CCl3F3Ge (C2/m)
functional: HSE06+D3
computed smallest valence-to-conduction band gap at the same k-point: 6.466 eV

trigonal Al2In4P5As (P3m1, No. 156)
functional: WC
computed smallest valence-to-conduction band gap at the same k-point: 0.643 eV

rhombohedral SnIn2PbO6 (R-3, No. 148), at 1.5 gigapascals
functional: r2SCANh
computed smallest valence-to-conduction band gap at the same k-point: 3.088 eV

rhombohedral Pb5Mg2S5Se2 (R3m, No. 160)
functional: HSE
computed smallest valence-to-conduction band gap at the same k-point: 1.048 eV
mh* (harmonic average over directions): 0.191 m₀

orthorhombic Au2GeSe3 (Cmc2_1, No. 36)
functional: rev-vdW-DF2
computed smallest valence-to-conduction band gap at the same k-point: 0.917 eV

triclinic C24H10F24N10Rh2 (P-1, No. 2), at 0.5 gigapascals
functional: HSE06+D3(BJ)
remark: doubtful: the cell isn't fully relaxed
computed smallest valence-to-conduction band gap at the same k-point: 4.543 eV

Hf2TiS6 (C2/m)
functional: MS-PBEl
computed smallest valence-to-conduction band gap at the same k-point: 0.781 eV

orthorhombic ordered Al0.4Ga0.6As (Imm2, No. 44)
functional: revTPSS
computed smallest valence-to-conduction band gap at the same k-point: 1.208 eV
observed: Al0.4Ga0.6As (alloy, F-43m): band gap 1.92 eV (film, 296 K, band-edge photoluminescence peak energy, composition by AES)

Cu4ZnCdSi2S4Se4 (P1), +1% uniaxial strain along [010]
functional: MS-B86bl
computed smallest valence-to-conduction band gap at the same k-point: 1.035 eV

rhombohedral Zn5CdS6 (R3, No. 146)
functional: SOGGA
computed smallest valence-to-conduction band gap at the same k-point: 1.763 eV

monoclinic InTlCl6 (C2, No. 5), -3.6% isotropic strain within the (001) plane
functional: rev-vdW-DF2
computed smallest valence-to-conduction band gap at the same k-point: 2.362 eV

alpha-V2O5 (Pmmn, No. 59), under +4.5% shear between [001] and [010]
functional: r²SCAN
computed smallest valence-to-conduction band gap at the same k-point: 2.302 eV
observed: unstrained V2O5 (Pmmn): smallest direct gap 2.3 eV (powder, diffuse reflectance)